ZrVGe in I4/mmm; r2SCAN meta-GGA; rigidity modulus: 85 GPa; Young's modulus E: 211 GPa
ordered Hf0.75Zr0.25O2 in I-42m, tetragonal; r2SCAN meta-GGA; rigidity modulus: 63 GPa; Young's modulus E: 171 GPa
NiSiTeO6 in P312, trigonal; r2SCAN+U; rigidity modulus: 93 GPa; Young's modulus E: 236 GPa
Cs2Pd in Fm-3m, cubic; DFT (PBEsol); rigidity modulus: 4 GPa; Young's modulus E: 11 GPa
K5InSe4 in P21/c, monoclinic; r2SCAN+rVV10; rigidity modulus: 6 GPa; Young's modulus E: 16 GPa
CrMoN4 in P-6m2, hexagonal; r2SCAN meta-GGA; rigidity modulus: 214 GPa; Young's modulus E: 507 GPa
Lu3ZrN4 in P63/mmc; r2SCAN meta-GGA; rigidity modulus: 151 GPa; Young's modulus E: 363 GPa
YCuO2 in Pnnm, orthorhombic; r2SCAN+U; rigidity modulus: 55 GPa; Young's modulus E: 142 GPa
Zr2B2C in P63/mmc; r2SCAN meta-GGA; rigidity modulus: 202 GPa; Young's modulus E: 471 GPa
Ca2Ru2O7 in Ima2, orthorhombic; r2SCAN meta-GGA; rigidity modulus: 88 GPa; Young's modulus E: 223 GPa
4H polytype of indium monoantimonide; r2SCAN+rVV10; rigidity modulus: 22 GPa; Young's modulus E: 58 GPa [measured: InSb (F-43m): shear modulus 22.1 GPa (isotropic average of measured elastic constants); InSb (zincblende, F-43m): Young's modulus 61.9 GPa (isotropic polycrystal average)]
Li6Sn4S5 in C2/m, monoclinic; r2SCAN+rVV10; rigidity modulus: 20 GPa; Young's modulus E: 51 GPa
Ti3SnN in Cmcm, orthorhombic; r2SCAN meta-GGA; rigidity modulus: 70 GPa; Young's modulus E: 182 GPa
Ca2NiPdO6 in C2/m, monoclinic; r2SCAN meta-GGA; rigidity modulus: 93 GPa; Young's modulus E: 236 GPa
Pt2Ga2Al in P3m1, trigonal; r2SCAN meta-GGA; rigidity modulus: 64 GPa; Young's modulus E: 170 GPa
LaBi2 in Pnnm, orthorhombic; r2SCAN+rVV10; rigidity modulus: 24 GPa; Young's modulus E: 64 GPa